SbI3 [P-31m]
functional: rVV10
atomic volume: 41.5 Å³/atom
experiment: SbI3 (R-3): volume = 42.20 Å³/atom (diffraction)

Sc2S2Se [R-3m]
functional: r²SCAN+D3(BJ)
atomic volume: 22.3 Å³/atom

La3Ru2Ge3 [C2/m]
functional: r²SCAN
atomic volume: 23.6 Å³/atom

MoW3Rh8 [Pm]
functional: PBEsol
atomic volume: 14.0 Å³/atom

Ba3Ag3Cd2GaGe6 [F222]
functional: r²SCAN
atomic volume: 23.6 Å³/atom

Mn6Te5S [R3], under uniaxial strain of +0.8% in the [11-20] direction
functional: HSE06
atomic volume: 23.9 Å³/atom

Nb15Mn [Cmmm]
functional: r²SCAN
atomic volume: 17.5 Å³/atom

HfZrV6Ge4 [Amm2]
functional: PBEsol
atomic volume: 15.0 Å³/atom

ScHfN [P-6m2]
functional: PET-MAD-S 1.6 (machine-learned potential)
atomic volume: 15.3 Å³/atom

Sn6Ge5Si [P3m1]
functional: r²SCAN
atomic volume: 28.6 Å³/atom

CaZn2O3 [Immm], at p = 10 GPa
functional: MACE-MPA-0 (machine-learned potential)
atomic volume: 11.2 Å³/atom

W2Hf3C5 [R-3m]
functional: PET-OMat-S (machine-learned potential)
atomic volume: 11.7 Å³/atom

Mg3PN3 [P6_3/mmc], at p = 3 GPa
functional: SCAN
atomic volume: 12.5 Å³/atom

ScAg2O4 [I4_1/a], (001) biaxial strain, ε = -2%
functional: PET-OMat-S (machine-learned potential)
atomic volume: 11.6 Å³/atom

Ti8AgPdZn2 [I4/mmm], under uniaxial strain of +0.5% in the [001] direction
functional: r²SCAN
atomic volume: 16.3 Å³/atom

CoPd2PtGe8 [C2]
functional: r²SCAN
atomic volume: 16.5 Å³/atom